{"compound": "orthorhombic ZrS3", "space_group": "Cmcm", "system": "pressurized to 3 GPa", "method": "optB86b-vdW", "hole effective mass (harmonic mean over directions) [m0]": 1.591, "expt.": "ZrS3 (P21/m) at ambient pressure: hole mass = 0.49 m_e (along a, nano-ARPES)"}
{"compound": "MgGeO3 ilmenite", "system": "ε_[0001] = -1%, uniaxial", "method": "DD-r2SCANH", "computed smallest direct gap [eV]": 7.617, "expt.": "unstrained MgGeO3 (Pbca): optical gap = 5.68 eV (polycrystal, 295 K, diffuse reflectance)"}
{"compound": "tetragonal RuAl2", "space_group": "I4/mmm", "system": "under biaxial strain of +1.5% in the (100) plane", "method": "AM05", "strain energy E_s [meV atom⁻¹]": 6.160, "average in-plane normal stress (+ tensile, − compressive) [GPa]": 4.751}
{"compound": "orthorhombic Hf3InC", "space_group": "Cmcm", "method": "r²SCAN", "formation energy per atom [eV/atom]": -0.66}
{"compound": "LaMg5", "space_group": "F-43m", "method": "GGA-PBEsol", "remark": "without LO-TO splitting", "ω_max(Γ) [cm-1]": 332}
{"compound": "trigonal Cu2FeAlO4", "space_group": "P-3m1", "method": "GGA-PBEsol", "length of lattice vector a [Å]": 2.822, "unit cell dimension c [Å]": 11.38, "density ρ [g/cc]": 5.796, "avg. NN distance r_NN [Å]": 1.860, "distance from iron to the closest atom in its first coordination shell [Å]": 1.920, "distance from iron to the furthest atom in its first coordination sphere [Å]": 1.920}
{"compound": "BaSrO4", "space_group": "C2/m", "system": "at 16 GPa", "method": "r²SCAN", "absorption edge at α = 10 μm⁻¹ [eV]": 7.061, "power reflection coefficient at 589 nm [%]": 10.12, "refractive index at 589 nm": 1.933, "589 nm extinction coefficient": 0.000, "refractive index at 193 nm": 2.294, "193 nm extinction coefficient": 0.015}
{"compound": "orthorhombic Ba3SiSe", "space_group": "Imma", "method": "GGA-PBEsol", "cell volume per atom [Å³/atom]": 41.6}